Formula & Symmetry & System & Theory & Remark & Result & expt. \\
\hline
bcc Li & - & (001) biaxial strain, ε = -0.8% & LDA & - & N(E) within ~0.2 eV of EF 0.477 states/eV per atom; mean Fermi velocity ⟨vF⟩ 8.235 10⁵ m/s; Drude plasma energy ħω_p averaged over directions 6.845 eV; unscreened plasma energy in the basal plane 6.858 eV; Drude plasma frequency for light polarized along c 6.820 eV; direction-averaged ρλ 8.980 10⁻¹⁶ Ω m² & unstrained Li (Im-3m): plasma energy = 6.4 eV (by fitting optical data) \\
AlCuPt & Imm2, No. 44 & - & LDA & - & softest optical mode frequency at q = 0 (negative if unstable) 124.8 1/cm & - \\
AlCuPt2 & P3m1, No. 156 & - & EAM (force field) & - & V/N 14.3 Å3/atom & - \\
Al2CuCo & Fm-3m, No. 225 & - & PET-OMat-S (machine-learned potential) & - & softest optical mode frequency at q = 0 (negative if unstable) 151.2 1/cm & - \\
B3 AlP & - & (001) biaxial strain, ε = +1.2% & PBEsol & - & calculated minimum direct band gap 2.960 eV & unstrained AlP (zincblende, F-43m): smallest direct gap = 3.62 eV (300 K, excitonic gap, photoluminescence) \\
Hf & Fm-3m, No. 225 & - & r2SCAN & - & N(E) within ~0.2 eV of EF 1.345 states/eV per atom; mean Fermi velocity ⟨vF⟩ 4.625 10⁵ m/s; GH 50.17 GPa; aggregate Young's modulus Y (VRH) 129.5 GPa; elastic stiffness coefficient c11 142.1 GPa; elastic stiffness coefficient c12 83.68 GPa & Hf (hcp, P63/mmc): shear modulus = 56 GPa, Young's modulus = 140 GPa (293 K) \\
alpha-Sn & - & (001) biaxial strain, ε = +3% & MACE-MPA-0 (machine-learned potential) & - & softest optical mode frequency at q = 0 (negative if unstable) 148.3 1/cm & - \\
AlInPAs & P3m1, No. 156 & (0001) biaxial strain, ε = +1.5% & PET-MAD-S 1.6+D3(BJ) (machine-learned potential) & - & V/N 24.5 Å3/atom & - \\
HfTiCP & P4/mmm, No. 123 & - & SevenNet-0 (machine-learned potential) & without LO-TO splitting & highest Γ-point phonon frequency 446 1/cm & - \\
SnPb2S2Se & I4/mmm, No. 139 & (001) biaxial strain, ε = +1.5% & PBEsol & - & a-axis lattice constant 4.241 Å; unit cell dimension c 17.69 Å; density ρ 7.057 g cm⁻³; mean nearest-neighbor separation 2.928 Å; shortest S–neighbor distance in the first coordination shell 2.886 Å; maximum distance from S to its first-shell neighbors 3.001 Å & - \\
B1 CaS & - & - & r2SCAN & - & V/N 23.2 Å3/atom & volume = 23.03 Å³/atom (diffraction) \\
Zn2MgSSe2 & I-4m2, No. 119 & - & PBE & without LO-TO splitting & highest Γ-point phonon frequency 329 1/cm & - \\
HgAg2I4 & P-42m, No. 111 & - & PET-OMat-S+D3(BJ) (machine-learned potential) & - & heat of formation -0.47 eV atom⁻¹ & - \\
fluorite-type CoSi2 & Fm-3m & - & GFN1-xTB (tight binding) & - & V/N 13.7 Å3/atom & volume = 12.87 Å³/atom (diffraction) \\
zinc-blende ZnSe & - & - & PET-OMat-S (machine-learned potential) & - & V/N 23.6 Å3/atom & volume = 22.55 Å³/atom (diffraction) \\
CaSi2Ge2 & P-3m1 & - & MACE-MPA-0 (machine-learned potential) & - & heat of formation -0.09 eV atom⁻¹ & - \\